| Crystal | Symmetry | Case | Theory | Remark | Result | measured |
|---|---|---|---|---|---|---|
| trigonal Al2NP | P-3m1, #164 | - | LDA | - | enthalpy of formation -0.42 eV atom⁻¹ | - |
| monoclinic RuIrSe4 | P2/m, #10 | - | rVV10 | - | volume per atom 20.9 Å³/atom | - |
| orthorhombic Hg2Zn3S4Se | Imm2, #44 | +4.5% [100]/[010] shear strain | mBJ | - | electron effective mass m* 0.21 m0 | - |
| orthorhombic Nb2S5 | Pmmn, #59 | - | HSE | - | calculated electronic band gap 1.29 eV | - |
| NaFeAsO4 | R-3 | - | PBE+U | - | highest spin moment of any atom 3.790 μ_B | - |
| rhombohedral magnesium germanium nitride | R3m, #160 | - | BLYP | - | elastic tensor component C44 51.07 GPa; VRH Poisson's ratio 0.262; longitudinal sound speed in the polycrystalline material 6.904 km s⁻¹; polycrystalline transverse sound velocity 3.922 km s⁻¹; elastic-constant Debye temperature TD 551.8 K | - |
| tetragonal BaNi2As2 | - | uniaxial strain ε = -2% along [001] | GGA-PBE | - | density of states at the Fermi energy 0.746 states/eV per atom; strain energy 0.937 meV atom⁻¹; uniaxial normal stress (compression negative) -0.774 GPa | - |
| monoclinic Bi2Sb2S3Te3 | Cm, #8 | -2% equibiaxial strain in (010) | PBE+D3(BJ) | - | volume per atom 27.8 Å³/atom | - |
| cubic KBaZrNbO6 | F-43m, #216 | -0.8% equibiaxial strain in (001) | LDA | - | volume per atom 13.2 Å³/atom | - |
| InAlN2 | P3m1 | +1.5% uniaxial strain along [0001] | LDA | - | calculated minimum direct band gap 0.880 eV | Al0.5In0.5N (alloy, wurtzite, P63mc): optical gap = 2.56 eV (film, sputtered on sapphire, degenerate n-type 10^20-10^21 cm-3, Burstein-Moss shifted) |
| monoclinic Ga3AlP2As2 | Cm, #8 | uniaxial strain ε = -1.5% along [001] | PBE+D3(BJ) | - | strain energy 1.798 meV atom⁻¹; uniaxial normal stress (compression negative) -1.768 GPa | - |
| wurtzite indium(III) arsenide | - | - | LDA | - | volume per atom 27.5 Å³/atom | InAs (F-43m): volume = 27.79 Å³/atom (diffraction) |
| orthorhombic ScNbH2 | Pmmm, #47 | uniaxial strain ε = +0.8% along [100] | GGA-PBE | without LO-TO splitting | highest optical phonon frequency at Γ 1397 cm⁻¹ | - |
| Ba3Ti2SnO9 | Cmmm | -2% biaxial strain in the (001) plane | GGA-PBE | doubtful | electron effective mass m* 1.52 m0 | - |
| tetragonal Ba2TiNbO6 | P4/mmm, #123 | - | MACE-MPA-0 (machine-learned potential) | - | arithmetic mean of the Voigt and Reuss shear moduli 87.55 GPa; Hill-averaged Young's modulus 221.7 GPa; elastic tensor component C11 285.6 GPa; elastic tensor component C12 96.81 GPa; elastic tensor component C13 98.67 GPa; elastic tensor component C33 263.0 GPa | - |
| monoclinic Cd3Se3O10 | P21, #4 | - | MACE-MPA-0+D3(BJ) (machine-learned potential) | - | volume per atom 14.6 Å³/atom | volume = 14.24 Å³/atom (293 K, diffraction) |